DFT results

Compound; Space group; Case; Functional; Remark; Result
disodium molybdate; Pnma; -; PBEsol; -; total magnetic moment per atom 0.00 μB per atom
tetragonal Na3SbS4; P-421c; pH: 7; a Pourbaix diagram (r2SCAN, with tabulated energies of ions and oxides); -; "aqueous decomposition free energy ΔG_pbx at 0.2 V and pH 7 0.33 eV per atom; fraction of non-O, non-H atoms dissolved or released as gas at pH 7 and 0.2 V 69 %; volume ratio of oxygen-containing solid products to the parent phase at pH 7 and 0.2 V 0.0"
Hf3WC4; Cmmm; -; r2SCAN; -; "density 13.48 g cm⁻³; formation energy ΔEcp relative to the most competing phases 62 meV per atom; atomization energy per atom 8.02 eV per atom; density of states at the Fermi level 0.29 per eV per atom"
LuRu2; Fd-3m; -; r2SCAN; the magnetic order is undecided; "largest atom-resolved magnetic moment 0.22 μ_B; Js 0.08 T; absolute value of the spin polarization at EF 41 %; ferromagnetic stabilization energy relative to the lowest competing magnetic order 3 meV per magnetic atom"
HoNiCuSi2; P4/nmm; -; r2SCAN; -; average volume per atom 15.0 Å^3/atom
magnesium-doped GaP containing 45 mol% GaAs, with a dopant concentration of 10^18 cm⁻³, after growth in 10^−4 bar of hydrogen at 1000 °C and anion share 0.85 followed by annealing at 600 °C; -; -; VASP (PBEsol); -; "log₁₀ of the valence-band hole concentration in cm⁻³ 17.91; common logarithm of the solubility per cubic centimeter 19.55; chemical potential excess over saturation -0.505 eV"
thorium brannerite (ThTi2O6); -; -; r2SCAN+rVV10, averaged at 300 K; -; average hole effective mass 1.45 m0
Si: the Si(001) surface with 2 P and 4 H added, structure 8387ed; -; -; our DFT code (PBEsol); -; energy relative to the starting structure -3.51 eV
sodium azide(100) surface; Cmce; -; r2SCAN+rVV10; -; IP 5.59 eV
NaHf4Tc3Pd2(001) surface; P4/mmm; -; r2SCAN; -; work function 2.20 eV
PrMgGa(20-21) surface; P-62m; -; r2SCAN; -; surface energy per unit area 1.13 J/m²
Sc2Pt2In; P4/mbm; -; r2SCAN; -; calculated bandgap 0.00 eV
ScCl; R-3m; -; r2SCAN+rVV10; -; formation energy per atom -1.74 eV per atom
NdNiRuAs2; P4/nmm; (112) surface; PET-MAD (on structures that it relaxed, not DFT); -; "CO dissociation barrier starting from the gas-phase molecule, with energies and relaxed structures from a machine-learned interatomic potential 0.00 eV; CO dissociation barrier from the adsorbed state, with energies and relaxed structures from a machine-learned interatomic potential 2.61 eV"
0.155% In-doped Cu with 80 nm grains and Σ5(310) GBs; -; -; PBE activation and segregation energies in a Korhonen-type stress, solute and void model; -; log₁₀(tf/h) 4.22
LiBa2Pt2; C2/c; -; r2SCAN; -; total magnetic moment per atom 0.00 μB per atom